DFT results

1. HfMoO5 [Pm]: HSE06@PBE calculated lowest direct bandgap 2.729 eV
2. ZrWO5 [I4mm]: PBE0@PBE calculated lowest direct bandgap 3.865 eV
3. MgZnO2 [Pmma], -1% biaxial strain in the (100) plane: PBE+D3(BJ) calculated lowest direct bandgap 2.435 eV [measured: MgZnO2 (alloy, P63mc): band gap = 4.5 eV (film)]
4. PbSiP2 [R3m], at 2 GPa: HSEsol calculated lowest direct bandgap 1.401 eV
5. half-Heusler YPdSb: GW (G0W0@PBE) calculated lowest direct bandgap 1.323 eV
6. Cd4STe3 [P-4m2]: HSE06@PBE calculated lowest direct bandgap 1.202 eV
7. InAlO3 [P6_3/mmc]: r2SCAN calculated lowest direct bandgap 3.353 eV
8. rhombohedral barium titanate, (10-10) in-plane biaxial strain of -0.8%: HSE06 calculated lowest direct bandgap 4.398 eV [measured: unstrained BaTiO3 (P4mm): smallest direct gap = 3.05 eV (298 K, optical absorption)]
9. La2PbSnO6 [R-3], constrained to the La2PbTiO6 lattice: PBE calculated lowest direct bandgap 2.708 eV
10. LuGaO3 [P63/mmc]: HSE06@PBE calculated lowest direct bandgap 4.545 eV
11. YAlO3 [R-3c], +1.5% uniaxial strain along [0001], other dimensions held: PBEsol calculated lowest direct bandgap 5.108 eV
12. PbSnO2, sheet, +3.2% biaxial strain in its plane: PBE0@PBE calculated lowest direct bandgap 3.870 eV
13. Hf2Zr3O10 [C2/m]: HSE06@PBE calculated lowest direct bandgap 5.558 eV
14. w-BN [P63mc], -1.5% uniaxial strain along [0001]: PBE calculated lowest direct bandgap 8.199 eV [measured: BN (hexagonal (layered), P63/mmc): smallest direct gap = 6.42 eV (film, 300 K, photocurrent excitation spectroscopy)]
15. GaP [R-3m], -2.4% biaxial strain in the (10-10) plane: HSE06@PBE calculated lowest direct bandgap 1.647 eV [measured: unstrained GaP (zincblende, F-43m): smallest direct gap = 2.78 eV (300 K, at zone centre)]
16. Cs2NaF3 [P-3m1]: HSE06@PBE calculated lowest direct bandgap 7.787 eV
17. ScPbPBr2 [P-6m2], under 3 GPa pressure: LDA calculated lowest direct bandgap 0.855 eV
18. Sc2O2Se [I4/mmm]: HSE06 calculated lowest direct bandgap 3.059 eV
19. PbSiN2 [P3m1]: PBE0@PBE calculated lowest direct bandgap 2.507 eV
20. Ge3Si3N8 [R3], -1.5% uniaxial deformation along [0001]: PBEsol calculated lowest direct bandgap 3.138 eV
21. beta-quartz silica, +2% equibiaxial strain in (11-20), other strain components zero: HSE06@PBE calculated lowest direct bandgap 7.519 eV [measured: unstrained SiO2 (P42/mnm): optical gap = 8.75 eV (single crystal, 290 K, optical absorption threshold)]
22. Na3LiS4 [P-3m1], (0001) in-plane biaxial strain of +1.2%: HSE06@PBE calculated lowest direct bandgap 2.469 eV
23. lithium tantalate (LiTaO3) [R-3c]: HSE06@PBE (remark: doubtful: the step to a band edge, which was taken from another method's bands, may not hold here) calculated lowest direct bandgap 5.224 eV [measured: LiTaO3 (R3c): smallest direct gap = 4.9 eV (298 K)]
24. half-Heusler TaFeSb [F-43m], +1% biaxial strain in the (001) plane: GLLB-SC calculated lowest direct bandgap 2.368 eV